Computed values

r2SCAN meta-GGA run on Rb2PBr5, thin film exposing the (100) face, ~12 Å thick, indexed on the ordered crystal's axes, outermost Br replaced by Cl finished: calculated E_g = 2.6 eV
vdW-DF-cx run on IrPt8 [I4/mmm, #139] finished: calculated E_g = 0.0 eV
r2SCAN meta-GGA run on SrSn2Ge2, thin film exposing the (11-20) face, ~10 Å thick, indexed on the ordered crystal's axes, outermost Sn replaced by Pb finished: calculated E_g = 0.0 eV
DFT-LDA run on NiAgSe3(010) [C2/m, #12], 5.8 Å thick film finished: calculated E_g = 0.0 eV
HSE06 hybrid DFT run on fergusonite GdNbO4 finished: calculated E_g = 5.1 eV [lab value: optical gap 4.93 eV (from a fit that allows for excitons, at an unstated temperature, by diffuse reflectance, on a powder)]
PBEsol+DMFT run on Fe8Zn [I4/mmm, #139] finished: calculated E_g = 0.0 eV
HSE06 hybrid DFT run on ScTiNi [Pnma], (001) surface, 3.7 Å film finished: calculated E_g = 0.0 eV
HSE06 hybrid DFT run on Ti12Al2SnPb [P3m1] finished: calculated E_g = 0.0 eV
SG4 run on Zr3Pt3Zn2Ga [Amm2, #38] finished: calculated E_g = 0.0 eV
PBEsol+DMFT run on V10Mo(100) [C2/m, #12], 5.3 Å thick film finished: calculated E_g = 0.0 eV
HSEsol run on ordered Cd0.2Zn0.8Se0.2Te0.8(100) [Imm2, #44], 4.3 Å thick film finished: calculated E_g = 3.1 eV
DFT (PBEsol) run on LaAlO3(010) [C2/c, #15], 9.8 Å thick film finished: calculated E_g = 2.9 eV [lab value: bulk LaAlO3 (R-3c): band gap 5.6 eV (single crystal, optical measurement)]
r2SCAN+rVV10 run on IrNi3CuAl5 [P4mm], (110) surface, 4.1 Å film finished: calculated E_g = 0.0 eV
HSE06 hybrid DFT run on LaRh2P2(100) [I4/mmm, #139], 4.1 Å thick film finished: calculated E_g = 0.0 eV
HSE06 hybrid DFT run on Sc2SnN(11-20) [R-3m, #166], 8.2 Å thick film finished: calculated E_g = 0.0 eV
DFT (PBEsol) run on FeCo2Pt [I-4m2, #119] finished: calculated E_g = 0.0 eV
r2SCAN meta-GGA run on BiSb7O12 [P1, #1] finished: calculated E_g = 2.5 eV
GW (G0W0@HSE06) run on AgCuIn2Te4 [I-42m, #121] finished: calculated E_g = 0.6 eV
DFT (PBEsol) run on MnCo2(001) [Cmcm, #63], 3.9 Å thick film finished: calculated E_g = 0.0 eV
HSE06 hybrid DFT run on AuCu4 [I4/m], (110) surface, 4.1 Å film finished: calculated E_g = 0.0 eV
DFT (PBEsol) run on monoclinic NaSbS2 [C2/c], (001) surface, 8.5 Å film finished: calculated E_g = 0.3 eV [lab value: NaSbS2 (C2/c): optical gap 1.73 eV (at room temperature, by diffuse reflectance, on a powder)]
HSE06@PBE run on AlTe [C2/m, #12], 2D sheet, 2 monolayers finished: calculated E_g = 2.3 eV
r2SCAN meta-GGA run on Pd4Al(001) [P213, #198], 6.6 Å thick film finished: calculated E_g = 0.0 eV
HSEsol run on PtNi3(100) [I4/mmm, #139], 3.6 Å thick film finished: calculated E_g = 0.0 eV